Gd2OSe2 (space group Pnma) by HSE06 → calculated band gap 2.50 eV
Ga2 Ge1 N4 Zn1 (space group #31) by DD-r2SCANH with spin-orbit coupling → calculated band gap 3.69 eV; vs experimental value: Ga2 Ge1 N4 Zn1 (alloy, P63mc): band gap = 3.02 eV
CuZn2AlTe4 (space group I-42m) by HSE06+D3 → calculated band gap 2.41 eV
O14 Rb2 Te2 U3 (space group #2) by HSE06 → calculated band gap 3.89 eV
CaBi2Te4 (space group R-3m) by HSE06 → calculated band gap 1.09 eV
chalcopyrite copper gallium disulfide (space group #122) by DD-r2SCANH with spin-orbit coupling → calculated band gap 2.23 eV; vs experimental value: band gap = 2.53 eV (with an exciton binding energy of 29 meV added, extrapolated to 0 K, by photoluminescence, on a single crystal)
Ag1 As1 O4 (space group #15) by HSE06 → calculated band gap 2.82 eV
lithium antimonate (space group #148) by HSE06 → calculated band gap 4.90 eV
ordered Mg0.75Zn0.25S (space group #215) by DD-r2SCANH with spin-orbit coupling → calculated band gap 5.10 eV
ordered Mg0.4Cd0.2Zn0.4Te (space group #5) by HSE06 → calculated band gap 2.44 eV
Cu3TaTe2S2 (space group Cmm2) by HSE06 → calculated band gap 1.89 eV
ordered Hg0.2Cd0.8S (space group #160) by HSE06 → calculated band gap 1.50 eV
Zn3V2O8 (space group Cmce) by HSE06 → calculated band gap 4.31 eV; vs experimental value: band gap = 2.96 eV (powder, UV-vis absorption edge with integrating sphere)
O5 Ti1 Y2 (space group #62) by HSE06 → calculated band gap 3.94 eV
Ca1 Hg5 In2 (space group #139) by r2SCAN → calculated band gap 0.00 eV
dysprosium oxysulfate (space group #15) by HSE06 (remark: 4f levels left out) → calculated band gap 7.09 eV
O6 Pb1 Sr1 Ti2 (space group #38) by G0W0 with spin-orbit coupling → calculated band gap 3.48 eV; vs experimental value: Pb0.5Sr0.5TiO3 (alloy): optical gap = 3.55 eV (film)
As1 Br2 Na5 S4 (space group #38) by DD-RSH-CAM with spin-orbit coupling → calculated band gap 4.82 eV
Cu2 Li3 Zn4 (space group #164) by r2SCAN → calculated band gap 0.00 eV
O6 Sc2 Sr3 (space group #139) by HSE06 → calculated band gap 4.04 eV
orthorhombic barium disilicide by DD-r2SCANH with spin-orbit coupling → calculated band gap 1.40 eV; vs experimental value: band gap = 1.3 eV (orthorhombic, BaSi2 type, 300 K, indirect; one of two listed values)
defect chalcopyrite ZnGa2Te4 (space group I-4) by DD-RSH-CAM with spin-orbit coupling → calculated band gap 1.79 eV; vs experimental value: band gap = 1.35 eV (defect chalcopyrite, 298 K)
Rb6AlSb3 (space group P21/m) by DD-r2SCANH with spin-orbit coupling → calculated band gap 1.36 eV
Sr3Al3N5 (space group P-1) by DD-RSH-CAM with spin-orbit coupling → calculated band gap 3.93 eV